| Formula | Symmetry | System | experiment | Functional | Remark | Result |
|---|---|---|---|---|---|---|
| Mg₂SnSiO₆ | Cm | - | - | MACE-MPA-0+D3(BJ) (machine-learned potential) | - | formation energy -2.49 eV per atom |
| TiFe₃O₆ | R3 | +1% biaxial strain in the (0001) plane | - | DFT (LDA) | - | N(E) within ~0.2 eV of EF 0.527 states/eV per atom; spin polarisation in the vicinity of the Fermi level -67.82 %; largest atomic spin magnetic moment 3.360 Bohr magnetons; strain energy Es 1.720 meV atom⁻¹; half-trace of the in-plane stress tensor (compression negative) 2.883 GPa |
| YCoTeO₆ | P-31c | - | - | DFT (r2SCAN) | - | magnetic moment 0.00 μB/atom |
| NbWS₄ | Cm | - | - | PBE+D3(BJ) | - | a-axis lattice constant 11.91 Å; unit-cell edge length b 3.231 Å; unit cell dimension c 5.611 Å; crystallographic density Dx 6.307 g/cm^3; mean nearest-neighbour distance 2.417 Å; angle between the a and c axes of the conventional cell 99.05 deg |
| TlGaS2 | - | sheet | - | HSE06@PBE | doubtful | electron affinity 5.02 eV |
| zinc-blende ZnS | - | -2.4% biaxial strain in the (001) plane | - | PET-OMat-S (machine-learned potential) | - | minimum optical phonon frequency ω_min at the Γ point (imaginary modes negative) 269.4 cm⁻¹ |
| Br2Cl3F3 | Cm | +0.75% biaxial strain in the (001) plane | - | HSE06@PBE | - | calculated bandgap energy 3.09 eV |
| Ir₂Ni₆GeSi₇ | Pm | -0.5% biaxial strain in the (001) plane | - | DFT (PBEsol) | - | N(E) within ~0.4 eV of EF 0.268 states/eV per atom; strain energy Es 0.584 meV atom⁻¹; half-trace of the in-plane stress tensor (compression negative) -1.502 GPa |
| Cd₄SSeTe₂ | Pm | - | - | rev-vdW-DF2 | - | crystallographic density Dx 6.627 g/cm^3; mean nearest-neighbour distance 2.760 Å; a-axis lattice constant 4.222 Å; unit-cell edge length b 4.192 Å; unit cell dimension c 11.55 Å; angle between the a and c axes of the conventional cell 90.01 deg |
| Ga₄PAs₂Sb | Pm | - | - | PET-OMat-S (machine-learned potential) | - | polycrystalline shear modulus in the Voigt-Reuss-Hill approximation 36.93 GPa; Young's modulus E in the Hill approximation 91.26 GPa; νH 0.236; empirical Vickers hardness estimate 5.576 GPa; vL (polycrystal) 4.662 km s⁻¹; vt (polycrystal) 2.742 km s⁻¹ |
| NbReMo₂Se₈ | Imm2 | - | - | optB88-vdW | - | mean atomic volume 21.6 Å^3/atom |
| CdMnBi₂ | P4/nmm | - | - | DFT (PBE) | not the ground state | magnetic moment 0.88 μB/atom |
| NiAs₂ | Pa-3 | on the lattice of PtAs2 | - | PET-OMat-S (machine-learned potential) | without LO-TO splitting | top zone-centre optical mode 212 cm⁻¹ |
| W3SeO12 | Pmm2 | - | - | SevenNet-l3i5 (machine-learned potential) | - | minimum optical phonon frequency ω_min at the Γ point (imaginary modes negative) -100.4 cm⁻¹ |
| Ge₂ZrSnO₆ | R3m | +2% biaxial strain in the (10-10) plane, other dimensions held | - | LAK | - | strain energy Es 8.226 meV atom⁻¹; half-trace of the in-plane stress tensor (compression negative) 4.905 GPa |
| MgSiO₃ | Pbcn | - | a = 9.257, b = 8.739, c = 5.319 Å (298 K, diffraction, on the paper's own axes), density = 3.101 g/cm³ (protoenstatite, X-ray density) | DFT (LDA) | - | a-axis lattice constant 9.209 Å; unit-cell edge length b 8.620 Å; unit cell dimension c 5.281 Å; crystallographic density Dx 3.181 g/cm^3; mean nearest-neighbour distance 1.692 Å; minimum pair distance r_min around Mg sites 1.982 Å |
| Ga₄AsSb₃ | P-43m | on the lattice of Ga4PSb3 | - | DFT (PBEsol) | - | incompressibility 63 GPa |
| In₂GaAl₂P₅ | Imm2 | - | - | DFT (PBEsol) | - | mean atomic volume 22.2 Å^3/atom |
| P₂Se₅ | Fdd2 | - | - | HSE03 | - | calculated minimum direct energy gap 1.094 eV |
| InGa₂PBi₂ | I-4m2 | +1.5% biaxial strain in the (001) plane | - | PET-OMAD-S (machine-learned potential) | - | strain energy Es 2.128 meV atom⁻¹; half-trace of the in-plane stress tensor (compression negative) 0.768 GPa |
| trigonal K₃NaSe₂O₈ | - | -1.5% uniaxial strain along [1-100] | unstrained K3NaSe2O8 (P-3m1): volume = 16.29 Å³/atom (diffraction) | DFT (PBEsol) | - | mean atomic volume 15.8 Å^3/atom |
| Cu2GaScO4 | P-3m1 | - | - | hybrid DFT (HSE06) | - | calculated bandgap energy 2.50 eV |
| YPdSb | F-43m | on the lattice of YNiSb | - | SevenNet-l3i5+D3(BJ) (machine-learned potential) | - | polycrystalline shear modulus in the Voigt-Reuss-Hill approximation 43.68 GPa; Young's modulus E in the Hill approximation 118.1 GPa; C11 200.9 GPa; C12 99.45 GPa; C44 39.53 GPa; νH 0.352 |
| Nb₃VSe₄Te₄ | P3m1 | - | - | PBE+D3(BJ) | - | mean atomic volume 22.3 Å^3/atom |
| SiCO₄ | C222₁ | -1.2% uniaxial strain along [001] | - | MACE-MPA-0 (machine-learned potential) | - | mean atomic volume 10.5 Å^3/atom |
| L12 TiPd₃ | - | - | - | r²SCAN+SOC | - | νH 0.298; vL (polycrystal) 5.581 km s⁻¹; vt (polycrystal) 2.995 km s⁻¹; elastic Debye temperature θD 406.0 K |
| WMoTe4 | - | sheet | - | DFT (PBEsol) | - | IP 4.77 eV |
| Hf₃ZrO₈ | P-1 | - | - | DFT (r2SCAN) | - | formation energy -3.75 eV per atom |
| cochromite (CoCr₂O₄) | - | -2.4% biaxial strain in the (001) plane | unstrained CoCr2O4 (spinel, Fd-3m): density = 5.2 g/cm³ (X-ray density) | DFT (PBEsol) | - | crystallographic density Dx 5.374 g/cm^3; mean nearest-neighbour distance 1.952 Å; minimum first-shell distance around Co 1.944 Å; first-shell Co bond distance (max.) 1.944 Å; εzz (z normal to the (001) plane) 2.818 % |
| wurtzite MgO | - | - | - | DFT (r2SCAN) | - | minimum optical phonon frequency ω_min at the Γ point (imaginary modes negative) 197.5 cm⁻¹ |
| TaNbAsP | Imm2 | -0.75% biaxial strain in the (001) plane | - | DFT (PBE) | - | mean atomic volume 16.7 Å^3/atom |
| MnCl₂ | C2/m | +0.75% shear strain between [100] and [010] | - | DFT (LDA) | - | largest atomic spin magnetic moment 4.305 Bohr magnetons |